PBE+D3(BJ) run on Li5TlIn (space group R3m) finished: electronic DOS in a window of about ±0.4 eV centered on the Fermi energy = 0.323 states/eV per atom
MACE-MPA-0 (machine-learned potential) run on monoclinic VMnB8 (space group P2/m), (110)-oriented surface, 9.8 Å film finished: surface energy σ = 2.21 J/m^2
DFT (PBE) run on tetragonal MoW3Ge4Si4 (space group I4mm) finished: electronic DOS in a window of about ±0.4 eV centered on the Fermi energy = 0.202 states/eV per atom
PET-OMat-S (machine-learned potential) run on orthorhombic TiPtSi2 (space group Pmc2_1), (010)-oriented surface, 19.9 Å film finished: surface energy σ = 1.53 J/m^2
DFT (PBEsol) run on tetragonal InBi (space group P4/nmm), (100)-oriented surface, 9.8 Å film finished: E_vac − EF = 4.01 eV
AM05 run on B2 CsBr finished: cell volume per atom = 40.0 Å³ per atom
DFT (PBE) run on cubic MgLaHg2 (space group Fm-3m), (110)-oriented surface, 5.3 Å film finished: surface energy σ = 0.72 J/m^2
DFT (PBEsol) run on tetragonal HfTiO4 (space group I-4m2) finished: enthalpy of formation = -3.36 eV/atom [experiment: HfTiO4 (orthorhombic alpha-PbO2 type, disordered, Pbcn): formation enthalpy -3.513 eV/atom (powder, 298 K, oxide-melt solution calorimetry with tabulated oxide enthalpies)]